Computed values

With r²SCAN+rVV10, we obtain for orthorhombic LaI2Br [#63] a hole DOS effective mass of 1.4 mₑ, a Nv at 300 K of 4.3e+19 per cm³ and a valence-band separation Ev1 − Ev2 of 0.21 eV.

Calculations on Sr2NiHfO6 [Fm-3m] with r²SCAN+U yield a shortest Ni–O bond length of 1.87 Å, a shortest Hf–O bond length of 2.04 Å and a shortest Sr–O bond length of 2.77 Å.

Calculations on Hf3Ni2Ir [Cmmm] with DFT-r2SCAN yield a position of the reflectivity dip of 440 nm and a reflectance at the dip of 38 %.

Calculations on orthorhombic Ca2MgRh2 [#71] with DFT-r2SCAN yield an enthalpy of formation of -0.42 eV atom⁻¹.

In experiments on AgO (P21/c), the band gap is 1.1 eV (upper end of a quoted experimental range). Calculations on AgO [I41/a] with DFT-r2SCAN yield a band gap Eg neglecting spin-orbit coupling (r2SCAN) of 0.24 eV.

With r²SCAN+rVV10, we obtain for LiTlYBr5 [C2/c] an average Bader volume per Li atom of 3.9 Å³, an average Bader volume per Tl atom of 33.8 Å³, an average Bader volume per Y atom of 14.7 Å³ and an average Bader volume per Br atom of 41.3 Å³.

With r²SCAN+rVV10, we obtain for orthorhombic Ag3PtBr8 [#21] an enthalpy of formation of -0.36 eV atom⁻¹.

Calculations on BiIn2Te4 [P4/nnc] with r²SCAN+rVV10 yield an average partial charge on bismuth by Bader partitioning of 0.60 e, an average partial charge on indium by Bader partitioning of 0.82 e and an average partial charge on tellurium by Bader partitioning of -0.56 e.

With DFT-r2SCAN, we obtain for orthorhombic LaAg3Al2 [#65] a stiffness coefficient c11 of 155 GPa, a stiffness coefficient c12 of 59.7 GPa, a stiffness coefficient c13 of 48.6 GPa, a stiffness coefficient c22 of 137 GPa, a stiffness coefficient c23 of 66.9 GPa and a stiffness coefficient c33 of 173 GPa.

Calculations on trigonal Sc3MgGa2 [#164] with DFT-r2SCAN yield a spectral reflectance R(λ) at 450 nm of 56 %, a spectral reflectance R(λ) at 550 nm of 56 %, a spectral reflectance R(λ) at 633 nm of 57 % and a spectral reflectance R(λ) at 650 nm of 57 %.

With DFT-r2SCAN, we obtain for orthorhombic ScMgInSn [#47] (remark: metallic, and in good metals electrons carry most of the heat) a K/G of 2.19, a P-wave velocity VP of 4.24 km/s, a vt of 2.26 km/s, a mean acoustic wave velocity of 2.52 km/s, a θD of 267 K and a minimum lattice thermal conductivity κ_min of 0.62 W m⁻¹ K⁻¹.

Calculations on monoclinic C9H11MnN9O2 [#15] with r²SCAN+rVV10 yield a stiffness coefficient c44 of 3.4 GPa, a stiffness coefficient c55 of 4.1 GPa, a stiffness coefficient c66 of 5.5 GPa, a stiffness coefficient c15 of -0.5 GPa, a stiffness coefficient c25 of 1.5 GPa and a stiffness coefficient c35 of -0.9 GPa.

With r²SCAN+rVV10, we obtain for hexagonal WMo2Te6 [#187] a CBM effective mass of 0.61 mₑ.

Calculations on triclinic AgTeO4 [#2] with DFT-r2SCAN yield an effective mass of holes in a direction inclined at 12° to [1−11] of 1.1 mₑ, an effective mass of holes in a direction inclined at 15° to [111] of 2.6 mₑ and an effective mass of holes in a direction inclined at 18° to [10−1] of 9.4 mₑ.

Calculations on monoclinic ZnFe2F6 [#14] with r²SCAN+U yield a 3d orbital population per Zn atom (occupied states) of 10, a band center ε_3d − E_VBM of occupied Zn states of -5.45 eV, a 3d orbital population per Fe atom (occupied states) of 6.1, a band center ε_3d − E_VBM of occupied Fe states of -3.27 eV, a 2p orbital population per F atom (occupied states) of 5.8 and a band center ε_2p − E_VBM of occupied F states of -5.34 eV.

With DFT-r2SCAN, we obtain for monoclinic La2In3Al2 [#12] an average partial charge on lanthanum by Bader partitioning of 1.29 e, an average partial charge on indium by Bader partitioning of -0.73 e and an average partial charge on aluminum by Bader partitioning of -0.19 e.